According to HSE06, vanadium antimonate [No. 52] has a computed band gap of 2.38 eV.
At the r2SCAN level, Ca6HgSI6Cl6 [No. 148] (temperature: 300) shows a four-phonon contribution to the total scattering rate of heat-carrying phonons at 300 K (BTE, r2SCAN) of 12 % and a cutoff MFP giving half of the total lattice thermal conductivity at 300 K by the BTE with the r2SCAN meta-GGA of 17.5 nm.
At the r2SCAN level, CaRu2As2 [No. 139] shows a phonon-limited resistivity at 300 K along the most conductive direction (r2SCAN) of 15.91 micro-ohm cm, a ρ_max/ρ_min over crystal directions in r2SCAN of 1.76, an electron-phonon resistivity at 77 K in the Ziman approximation of 3.82 micro-ohm cm, a r2SCAN relative temperature coefficient of the electron-phonon resistivity, d(ln ρ)/dT, at 300 K of 0.36 % per K, a τ_Drude (300 K, r2SCAN) of 15.0 fs and a ħω_p (r²SCAN) of 3.82 eV.
According to r2SCAN, LuRh3 [No. 194] has a volume of 15.8 A^3/atom.
According to DD-r2SCANH with spin-orbit coupling, BaSrYSbO6 [No. 216] has a DD-r²SCANH E_g(min. direct) − E_g(fundamental) of 0.00 eV.
According to PBEsol, LiCaGa [Pnma] (wavelength: 350, thickness: 10) has a b* of 3, a C* value in CIELAB colour space of 3, a solar absorption efficiency of a flat surface of 31 %, a visible light transmittance of a film 10 nm thick of 37 %, a width of the spectral range with hyperbolic behavior of 0.00 eV and a variation of reflectance R with polarisation at 350 nm of 18 points.
At the r2SCAN level, BaBr2Cl4 [No. 12] shows a ρ of 3.03 g/cm^3, a ΔE vs. competing phases of 52 meV atom⁻¹ and a cohesive energy of 2.67 eV per atom.
At the r2SCAN level, MoGeSi [No. 129] shows a net magnetization of 0.00 μ_B/atom.
According to a calculation of effective masses (r2SCAN on HSE06's structure, without spin-orbit coupling), ordered Ba0.5Ca0.5SnO3 [No. 26] has a smallest principal effective mass of holes of 2.41 m_e, a highest hole effective mass in any crystal direction of 2.97 m_e, a VB1–VB2 splitting at the VBM of 0.00 eV, a minimum interband spacing to the next-higher band over near-edge electron states of 2.72 eV, a minimum energy spacing between the highest and second-highest valence bands near the band edge of 0.00 eV and an energy of the lowest opposite-spin conduction state above the conduction band minimum of 0.00 eV.
At the r2SCAN level, HfAuGa [P63mc] shows a volume of 18.2 A^3/atom.
According to PBEsol, Hf2TcAl [Fm-3m] has a 300 K nanowire resistivity for a square cross section 8 nm on a side of 65.7 micro-ohm cm.
At the r2SCAN level, RbBiHf2O6 [No. 146] shows a ρ of 8.55 g/cm^3, a ΔE vs. competing phases of 19 meV atom⁻¹ and a cohesive energy of 6.13 eV per atom.
According to r2SCAN, AcPdSn [No. 62] has a computed band gap of 0.00 eV.
According to r2SCAN, cubic RbClO4 [F-43m] has a formation energy per atom of -0.71 eV per atom. When RbClO4 (orthorhombic, Pnma) is measured, the formation enthalpy is -434.4 kJ/mol (298 K).
At the r2SCAN level, La2Ni3 [No. 64] shows a volume of 18.9 A^3/atom. As measured, La2Ni3 (Cmce) has a volume of 19.68 Å³/atom (diffraction).
At the rev-vdW-DF2 level, CsBiOBr2 [No. 123] shows a volume of 31.5 A^3/atom.
According to r2SCAN, Cu2Al2Si3P7 [No. 44] has a net magnetization of 0.00 μ_B/atom.
At the r2SCAN level, La3Ta2N6 [No. 139] shows a resistivity ρ at 300 K of 51.2 micro-ohm cm.
According to HSE06, SrZn2N2 [No. 164] has a computed min. direct gap of 1.65 eV, a ρ of 6.08 g/cm^3 and a ΔE vs. competing phases of 3 meV atom⁻¹. Experiment gives it a band gap of 1.6 eV (powder).
According to r2SCAN+rVV10, KWO3(OH)·H2O [P21] has a formation energy per atom of -1.77 eV per atom.
At the HSE06 level, Na2TiO3 [C2/c] shows a computed min. direct gap of 5.21 eV, a ρ of 2.93 g/cm^3 and a ΔE vs. competing phases of 69 meV atom⁻¹. When Na2TiO3 (phase not stated) is measured, the density is 3.19 g/cm³.
At the r2SCAN+rVV10 level, KCaBr2Cl [No. 63] shows a formation energy per atom of -2.36 eV per atom.
At the r2SCAN level, YSc6Os3 [P4/mmm] shows a maximum zone-center phonon frequency without the nonanalytic correction of 309 cm-1, a lowest optical phonon frequency of 35 cm-1 and a frequency of Y vibrating in phase with its periodic images of 81 cm-1.
At the r2SCAN level, FeRhIr4 [C2/m] shows a ρ of 18.57 g/cm^3, a ΔE vs. competing phases of 31 meV atom⁻¹, a cohesive energy of 6.49 eV per atom and a N(E_F) of 0.87 per eV per atom.